DFT results

TiNbCN (Cm), (001)-plane biaxial strain: +0.75% by DFT-r2SCAN => density of electronic states g(E) within roughly 0.4 eV on either side of the Fermi level 0.336 states/eV per atom, strain energy per atom 1.950 meV/atom, mean in-plane stress (negative in compression) 4.228 GPa
bulk Janus 3R-MoSSe, (0001)-plane biaxial strain: -2% by GFN1-xTB (tight binding) (remark: doubtful: it relaxed to a cell whose proportions differ from the given one's by over 8%) => mean atomic volume 18.0 Å^3/atom
Mo2Ru2CN3 (P3m1) by DFT-PBE => length of lattice vector a 2.909 Å, c 11.45 Å, calculated density 8.865 g/cm^3, mean nearest-neighbor separation 2.052 Å
W3MoS6Se2 (Imm2), (010)-plane biaxial strain: -1% by DFT (LDA) => theoretical band gap 0.78 eV
Li2NaSb (Fm-3m), lattice fixed to that of Li2NaBi by PET-OMAD-S+D3(BJ) (machine-learned potential) (remark: without LO-TO splitting) => top zone-centre optical mode 297 cm-1
CaGa2P2 (P6_3/mmc) by DFT-PBE => minimum optical phonon frequency ω_min at the Γ point (imaginary modes negative) 55.58 cm-1
CaSrSn2O6 (P4/mmm), P = 6 GPa by HSE06@PBE => theoretical lowest direct band-gap energy E_dir 4.827 eV
WMo3S3Se5 (P3m1), +4.5% shear deformation between [0001] and [1-100] by DFT-PBE (remark: doubtful: the gap is so narrow that the bands may be inverted) => hole effective mass m_h* harmonically averaged over directions 1.111 m₀
Ti2Al3C4 (P6_3/mmc), +1% (11-20) biaxial strain, out-of-plane dimension fixed by DFT-PBE => mean nearest-neighbor separation 2.056 Å, d_min(Al–first shell) 1.888 Å, distance from aluminum to the furthest atom in its first coordination sphere 2.071 Å
silicon dioxide (SiO2) (Ama2), (100)-plane biaxial strain: -1% by HSE06@PBE => theoretical lowest direct band-gap energy E_dir 7.541 eV; vs expt.: unstrained SiO2 (P42/mnm): optical gap = 8.75 eV (single crystal, 290 K, optical absorption threshold)
gallium monosulfide (GaS) (R-3m), -3% axial strain in the [1-100] direction by PET-MAD-S 1.6+D3(BJ) (machine-learned potential) => minimum optical phonon frequency ω_min at the Γ point (imaginary modes negative) 74.17 cm-1
Mo4Se3Te5 (Pm), P = 8 GPa by r2SCAN+rVV10 (remark: doubtful: the average over energy may be far from the value at the Fermi level itself, and can even change the other way) => density of electronic states g(E) within roughly 0.4 eV on either side of the Fermi level 0.298 states/eV per atom
SnPtSe4, freestanding sheet, -1.5% equibiaxial in-plane strain by DFT-r2SCAN => CBM depth below vacuum 4.73 eV
In2GaSb2Bi (Cm) by PET-MAD-S 1.6 (machine-learned potential) => mean atomic volume 33.9 Å^3/atom
In2GaAlN4 (Pm) by r2SCAN+D3(BJ) => theoretical band gap 1.08 eV
Sr2SnS4 (Ama2), +2% axial strain in the [100] direction by DFT-PBEsol => mean atomic volume 26.4 Å^3/atom; vs expt.: unstrained Sr2SnS4 (Ama2): volume = 26.61 Å³/atom (diffraction)